First-principles data

Task: estimate the DFT (r2SCAN) result for monoclinic BiAuW2O8 (#15).
Answer: net spin moment 0.0 Bohr magnetons per atom

Q: What does VASP (PBEsol with hybrid band edges) give for lithium-doped ZnTe with a dopant concentration of 10^20.7 cm⁻³, grown at 1000 °C and anion share 1?
A: The log₁₀ of the valence-band hole concentration in cm⁻³ is 18.92, the decimal logarithm of the compensation charge density in cm⁻³ is 20, the log₁₀(solubility/cm⁻³) is 21.08 and the supersaturation in energy terms is -0.0588 eV.

Q: What does DFT (r2SCAN) give for Na3AsS4 (P-421c)?
A: The crystal density is 2.56 g/cm³, the energy above the convex hull of competing phases is -31 meV per atom and the atomisation energy per atom is 3.17 eV atom⁻¹.

Q: What does r²SCAN+rVV10 give for monoclinic TlGaSi3As4 (#12)?
A: The calculated smallest direct band-gap energy Eg,dir is 0.69 eV.

Q: What does r²SCAN+rVV10 give for monoclinic Hf2As2S7 (#6)?
A: The net spin moment is 0.0 Bohr magnetons per atom.

Q: What does our DFT code (PBEsol) give for configuration 35246a of 1 Ga and 3 H on Si(001)?
A: The E − E_start is 0.00 eV.

Q: What does hybrid DFT (HSE06) give for orthorhombic Li3AlSe3 (#17)?
A: The calculated smallest direct band-gap energy Eg,dir is 3.80 eV.

Q: What does HSE06 with charge correction, and PBE+U band edges corrected to HSE06 give for GaN containing the Ba–O defect complex?
A: The trap level above the valence band edge is 0.8774 eV and the photoluminescence (PL) transition energy is 1.96 eV.

Q: What does the Bethe-Salpeter equation (on r²SCAN's bands, from HSE06's gap) give for trigonal Ca2H3Br (#164) (gap: HSE06)?
A: The E_opt (lowest bright exciton, band gap from HSE06) is 2.60 eV.

Task: estimate the r²SCAN+rVV10 result for cubic Au3VTe4 (#215).
Answer: net spin moment 0.0 Bohr magnetons per atom

Q: What does HSE06, with the vacuum from r²SCAN+rVV10 give for the (111) surface of HgMoO4 (C2/c)?
A: The HSE06 depth of the valence band maximum below the vacuum level is 8.15 eV and the hybrid-functional (HSE06) electron affinity at the most stable facet is 4.63 eV.

Q: What does DFT (r2SCAN) give for tetragonal LaNiGe (001) (#129) (spin polarisation off)?
A: The work function Φ is 2.0 eV.

Task: estimate the DFT (PBE) result for tetragonal KCu2S2 (101) (#139).
Answer: specific surface energy 0.3 J m⁻²

Q: What does DFT (r2SCAN) give for rhombohedral KNi12B6 (#166)?
A: The net spin moment is 0.0 Bohr magnetons per atom.

Task: estimate the DFT (r2SCAN) result for orthorhombic ZrCo2SiC (#63).
Answer: largest local moment 0.67 μB, μ0M 0.00 T, absolute value of the spin polarization at EF 0.0 % and energetic preference for ferromagnetism over the lowest-lying alternative ordering -24.3 meV per magnetic atom

Q: What does DFT (PBEsol) give for YZn2 (Imma)?
A: The formation energy from the elements is -0.4 eV atom⁻¹.
Measurements on it find a formation enthalpy of -0.4968 eV/atom (powder, 298 K, zinc vapour pressure by dew point).